Calculated properties

| formula | symmetry | theory | remark | result | experiment |
|---|---|---|---|---|---|
| tetragonal BaGaPd2Sn | P4/nmm | DFT-r2SCAN | - | elastic constant C11 118 GPa; elastic constant C12 47.5 GPa; elastic constant C13 61.8 GPa; elastic constant C33 105 GPa; elastic constant C44 29.5 GPa; elastic constant C66 16.5 GPa | - |
| brucite (MDH) | - | r2SCAN+rVV10 | - | elastic constant C11 177 GPa; elastic constant C12 50.3 GPa; elastic constant C13 16.8 GPa; elastic constant C33 79.0 GPa; elastic constant C44 31.9 GPa; elastic constant C14 -2.2 GPa | C11 156.7 GPa (brucite, trigonal, single crystal, 300 K, Brillouin scattering), C12 44.4 GPa (brucite (CdI2-type, trigonal), single crystal, 300 K, Brillouin spectroscopy), C13 12 GPa (brucite, trigonal, single crystal, 300 K, Brillouin scattering), C33 46.3 GPa (brucite, trigonal, single crystal, 300 K, Brillouin scattering), C44 21.7 GPa (brucite, trigonal, single crystal, 300 K, Brillouin scattering) |
| orthorhombic Rh4Sb4Sr3 | Immm | DFT-r2SCAN | - | elastic constant C11 140 GPa; elastic constant C12 41.6 GPa; elastic constant C13 94.1 GPa; elastic constant C22 88.0 GPa; elastic constant C23 54.7 GPa; elastic constant C33 144 GPa | - |
| tetragonal AlFGeSr | P4/nmm | DFT-r2SCAN | - | elastic constant C11 128 GPa; elastic constant C12 29.4 GPa; elastic constant C13 34.5 GPa; elastic constant C33 82.3 GPa; elastic constant C44 33.5 GPa; elastic constant C66 30.0 GPa | - |
| LaHfTaIr2 | I-4m2 | DFT-r2SCAN | - | elastic constant C11 242 GPa; elastic constant C12 115 GPa; elastic constant C13 114 GPa; elastic constant C33 201 GPa; elastic constant C44 35.1 GPa; elastic constant C66 68.8 GPa | - |
| hexagonal Ba5ClMn3O12 | P6_3/m | r2SCAN+U | - | elastic constant C11 93.2 GPa; elastic constant C12 38.3 GPa; elastic constant C13 45.8 GPa; elastic constant C33 118 GPa; elastic constant C44 28.9 GPa | - |
| monoclinic Al2Ge2PSr2 | C2/m | DFT-r2SCAN | - | elastic constant C11 65.6 GPa; elastic constant C12 42.3 GPa; elastic constant C13 36.2 GPa; elastic constant C22 129 GPa; elastic constant C23 15.9 GPa; elastic constant C33 84.0 GPa | - |
| monoclinic Ba3O6Pt | C2/m | DFT-r2SCAN | elastically unstable | elastic constant C11 154 GPa; elastic constant C12 61.1 GPa; elastic constant C13 81.8 GPa; elastic constant C22 130 GPa; elastic constant C23 83.2 GPa; elastic constant C33 120 GPa | - |